Calculated properties

LaMoN3 (space group Pmc21), under uniaxial strain of +1.6% in the [010] direction | LDA | calculated smallest direct gap: 1.541 eV
ordered W0.75Mo0.25S0.5Se1.5 (space group P3m1), under biaxial strain of +0.75% in the (0001) plane | optPBE-vdW | energy relative to the unstrained cell: 1.487 meV/atom | mean in-plane stress, positive in tension: 1.593 GPa
zinc cyanamide (ZnCN2) (space group R-3m) | mBEEF | volume: 11 Å³/atom [experiment: ZnCN2 (I-42d): volume 13.16 Å³/atom (293 K, diffraction)]
LaPbSbO6 (space group P312), at 5 GPa | DD-r²SCANH | calculated smallest direct gap: 4.988 eV
ordered Sn0.375Si0.625 (space group R3m) | HSEsol | calculated band gap: 0.6 eV
SrZnGa (space group P63/mmc) | r2SCAN | density of states within about 0.2 eV of the Fermi level: 0.713 states/eV per atom | Drude plasma energy (mean over directions): 4.897 eV | Drude plasma energy (in the basal plane): 4.653 eV | Drude plasma energy (along c): 5.353 eV | resistivity times mean free path, ρλ (mean over directions): 12.50 10⁻¹⁶ Ω m² | resistivity times mean free path, ρλ (in the basal plane): 14.18 10⁻¹⁶ Ω m²
CrSbF6 (space group R-3), +4.5% shear strain between [1-100] and [0001] | DD-r²SCANH | largest spin moment on one atom: 2.613 μB
ordered Sn0.5Si0.5O2 (space group I41/a) | HISS | calculated smallest direct gap: 5.192 eV